Within HSE06, RbAg3Te2 (P-3m1) is found to have a computed Eg of 2.39 eV.

Within PBEsol+SOC, trigonal ReVS3Te (No. 156) is found to have a computed Eg of 0.00 eV.

monoclinic ordered WTe1.5Se0.5 (No. 8) was studied in LDA, where its computed Eg equals 0.81 eV.

cubic Na3OI (No. 221) was studied in HSE06, where its computed Eg equals 3.44 eV.

Within r2SCAN, tetragonal Zr2SiGeO8 (No. 119) is found to have a computed Eg of 5.22 eV.

Within DD-r2SCANH, monoclinic Zr2HfS6 (No. 12) is found to have a computed Eg of 1.90 eV.

rhombohedral PtSe2 (No. 166) (at 0.5 GPa) was studied in optB88-vdW, where its computed Eg equals 0.19 eV. In experiments on PtSe2 (1T, P-3m1), the band gap is 0.62 eV (film, bilayer, scanning tunneling spectroscopy).

Within r2SCAN, orthorhombic ordered Mg0.5Zn0.5O (No. 65) ((001) in-plane biaxial strain of +0.75%) is found to have a computed Eg of 2.54 eV. Measurements on Mg0.5Zn0.5O (alloy, P63mc) find a band gap of 4.5 eV (film).